First-principles data

Q: What does r2SCAN+rVV10 give for Ca5GeAs2 (Ama2, No. 40)?
A: The formation energy is -1.1 eV per atom.

Q: What does DFT (PBE) give for Cs2Te (P4/nmm)?
A: The formation energy is -1.0 eV per atom.
Experimentally, Cs2Te (Pnma) has a formation enthalpy of -361.42 kJ/mol, or -1.2486 eV/atom (solution calorimetry).

Task: estimate the r2SCAN meta-GGA result for NaAu2Sn2 (I4/mmm, No. 139).
Answer: formation energy -0.2 eV per atom

Task: estimate the r2SCAN meta-GGA result for Rb3ZnP2H (Cm, No. 8).
Answer: formation energy -0.4 eV per atom

Task: estimate the r2SCAN meta-GGA result for Sc4Fe2PdHg (R-3m, No. 166).
Answer: formation energy -0.3 eV per atom

Task: estimate the r2SCAN meta-GGA result for Ba8PdTe5O24 (C2/m, No. 12).
Answer: formation energy -2.1 eV per atom

Q: What does r2SCAN meta-GGA give for marcasite-type RuTe2 (Pnnm)?
A: The formation energy is -0.4 eV per atom.
As measured, RuTe2 (pyrite type, Pa-3) has a formation enthalpy of -179 kJ/mol (298 K).

Task: estimate the r2SCAN meta-GGA result for TlCu2Te2 (I4/mmm).
Answer: formation energy -0.2 eV per atom
In the lab, it shows a formation enthalpy of -94.31 kJ/mol, or -0.1955 eV/atom (298 K, EMF of concentration cells).